1. ordered In0.5Ga0.5S, sheet: r2SCAN theoretical energy gap 2.37 eV
2. ZrMoCSn [Pmm2]: PBE theoretical energy gap 0.00 eV
3. beta-cristobalite SiO2 [I-42d]: GW (G0W0@PBE) theoretical energy gap 8.74 eV; vs observed: SiO2 (amorphous, fused silica): band gap = 9.0 eV (298 K)
4. buetschliite (K2CaC2O6), uniaxial strain ε = +4.5% along [1-100]: vdW-DF-cx theoretical energy gap 4.48 eV
5. Cs2AgBiBr6 [Fm-3m], uniaxial strain ε = -0.75% along [111]: HSE06@PBE theoretical energy gap 2.03 eV; vs observed: unstrained Cs2AgBiBr6 (double perovskite, Fm-3m): band gap = 1.95 eV (diffuse reflectance)
6. AlB2P3 [P3m1], uniaxial strain ε = -1% along [0001]: HSE06@PBE theoretical energy gap 1.06 eV
7. Pb3SnRu2O9 [P4/mmm]: HSE06 theoretical energy gap 0.00 eV
8. Fe5Co2 [Fmmm], ε_biax = -2.4% in the (001) plane: PBE theoretical energy gap 0.00 eV
9. MoReS2Te2, sheet, uniaxial strain of -1.2% parallel to the shortest primitive vector: PBE theoretical energy gap 0.00 eV
10. CoNi4Si10 [Immm]: PW91 theoretical energy gap 0.00 eV
11. Mg5Zn2O7 [C2/m], uniaxial strain ε = +1.5% along [010]: HSE06@PBE theoretical energy gap 4.89 eV
12. RhRu2Ag [P3m1]: PW91 theoretical energy gap 0.00 eV
13. In2AlPAs2 [Cm], ε = +1.6% along [010], all other strain components zero: LDA theoretical energy gap 0.59 eV
14. Na3Cl2Br [P-6m2], ε_biax = -1.5% in the (0001) plane: PBE+D3(BJ) theoretical energy gap 3.96 eV
15. Li4SrSe2I2 [P4/mmm], uniaxial strain ε = -2% along [110]: mBJ theoretical energy gap 2.89 eV
16. ScGa2AlO6 [R3], +0.5% uniaxial strain along [11-20]: LDA theoretical energy gap 3.68 eV
17. delta1-MoN, ε_biax = -2% in the (10-10) plane: PBEsol theoretical energy gap 0.00 eV; vs observed: unstrained MoN (hexagonal, ordered, P63mc): band gap = 0 eV (a metal, no gap)
18. VTe2, sheet, at the lattice parameters of MoTe2: RPBE theoretical energy gap 0.24 eV
19. KSbS2 [C2/c], under +2.25% shear between [001] and [010]: BLYP theoretical energy gap 1.61 eV; vs observed: unstrained KSbS2 (C2/c): band gap = 1.67 eV (polycrystal, 300 K, database entry flagged as not calculated)
20. Sr3ZrTi2O9 [P4/mmm]: revPBE theoretical energy gap 1.88 eV
21. CaO2 [I4/mmm]: HSE06@PBE theoretical energy gap 5.11 eV
22. NaAu2Ag2P4 [P-3m1]: LDA theoretical energy gap 0.00 eV
23. anatase HfO2 [I41/amd]: PBEsol theoretical energy gap 4.39 eV; vs observed: HfO2 (phase not stated): band gap = 5.68 eV (approximate value)
24. Mg2Sc [P63/mmc]: PBEsol theoretical energy gap 0.00 eV